Calculated properties

Formula, Space group, Case, lab value, Theory, Remark, Result
Na3Cu26, No. 63, -, -, r2SCAN+rVV10, -, energy of formation 0.03 eV per atom
Hf3Ru4Bi, No. 229, (110) surface, -, RPBE, -, adsorption energy of N by RPBE -1.14 eV
LiPrCo26Ni14Al4B12, No. 160, (0001) surface, -, RPBE, -, adsorption energy of H by RPBE -0.56 eV
Ni43Au14Al2, P-3, -, -, r²SCAN, the magnetic order is undecided, largest atomic moment 0.86 μB; magnetisation 0.49 T
Rb3Li2GaMo4O16, I-42d, -, "volume = 16.09 Å³/atom (296 K, diffraction)", r2SCAN+U, -, volume 16.0 Å³ per atom
AgSb4Te4F30, No. 82, -, -, r2SCAN+rVV10, -, volume 17.6 Å³ per atom
Cs2Li2SeS, No. 51, -, -, HSEsol, -, net moment 0.00 μB per atom
BaAu2SnSe4, No. 50, -, -, HSE, -, calculated least direct gap 2.02 eV; calculated band gap with spin-orbit coupling 1.89 eV
InO(NO3), No. 14, -, -, rev-vdW-DF2, -, energy of formation -0.86 eV per atom
C54 TiGe2, -, -, "density = 6.69 g/cm³ (TiSi2 type, X-ray)", r²SCAN, -, density 6.76 g/cm³; energy above competing phases 48 meV/atom; cohesive energy 4.53 eV/atom; states at Fermi level 0.33 per eV per atom
RuSn2H6, No. 225, -, -, r2SCAN+rVV10, -, energy of formation 0.22 eV per atom
FeTiN2, No. 62, (010) surface, -, r²SCAN, -, adsorption energy of F by r2SCAN -0.99 eV
TaRe7Te8Se8Cl32, No. 1, -, -, HSE06+D3, the magnetic order is undecided, net moment 0.04 μB per atom
Cs2HfSBr4, P4/mmm, "(100) surface, against: water", -, band alignment in G0W0 (on r2SCAN's bands), -, margin for making hydrogen at pH 7 by G0W0 2.46 eV; margin for making oxygen at pH 7 by G0W0 0.58 eV; limiting margin for splitting neutral water by G0W0 at the most stable face 0.58 eV
BaSi2O5, No. 14, -, BaSi2O5 (Pnma): formation enthalpy = -585.5 kcal/mol (298 K), r²SCAN, -, energy of formation -3.13 eV per atom
Ra2MnO3, Pnma, -, -, r2SCAN+U, -, energy of formation -2.43 eV per atom